CB4Cl6O (space group R3m), at p = 3 GPa by HSE06+D3(BJ) → computed band gap 5.19 eV
EuScZn4 (space group Pmmm) by HSE06 → computed band gap 0.00 eV
aluminum orthoniobate (space group I4_1md), shear strain of +0.75% between the [001] and [100] directions by HSE12s → computed band gap 4.06 eV
LiLa2RuO6 (space group P2_1/c) by HSE06 (remark: not the ground state) → computed band gap 2.29 eV
AlGa2 (space group Fd-3m) by PBEsol → computed band gap 0.00 eV
CaAg2In (space group Fm-3m), at p = 3 GPa by N12-SX → computed band gap 0.00 eV
SrGeSn2O6 (space group Imm2) by HSE06 → computed band gap 2.43 eV
GaAl3As2PSb (space group Pm), biaxially strained by +0.5% in the (001) plane by r2SCAN → computed band gap 0.60 eV
MgAl2O4 spinel (space group Fd-3m), +2.4% uniaxial strain along [111], other dimensions held by RS-DDH → computed band gap 8.43 eV
HfSiGe2O8 (space group Pmmm) by HSE06 → computed band gap 3.38 eV
Mg3La2 (space group C2/m) by HSE06 → computed band gap 0.00 eV
cobalt distannide (space group I4/mcm), uniaxially strained by +3% along [110] by LDA+SOC → computed band gap 0.00 eV
PbCdSSe (space group C2/m) by r2SCAN → computed band gap 1.01 eV
Ru2Ni (space group C2/c) by PBEsol → computed band gap 0.00 eV
BaAl2Te4 (space group P4/nbm) by HSE06 → computed band gap 2.33 eV
Y3Pt2Zn (space group P4/mmm), in the Y3Co2Zn lattice by LDA → computed band gap 0.00 eV
YCuTl5 (space group P4/mmm), on the lattice of YCuIn5 by mBEEF → computed band gap 0.00 eV
Hf4TiS6Se4 (space group P3m1), +0.5% uniaxial strain along [1-100] by HSE06+D3(BJ) → computed band gap 0.86 eV
Al5C3N (space group P6_3mc), uniaxially strained by -1% along [11-20] by HISS → computed band gap 1.95 eV [measured: unstrained Al5C3N (alloy, P63/mmc): band gap 2.2 eV]
B2CTe (space group I-42d) by GLLB-SC → computed band gap 0.63 eV
KSnFI2 (space group P21/m), +1.5% biaxial strain in the (001) plane by HSE06+D3(BJ) → computed band gap 3.11 eV
HfSnS4 (space group P3m1), uniaxially strained by +4.5% along [1-100] by HSE06+D3 → computed band gap 1.94 eV
RbNa2BiBr6 (space group R3) by HSE06 → computed band gap 4.49 eV
KIrTe2 (space group P-3m1) by HSE06 → computed band gap 1.55 eV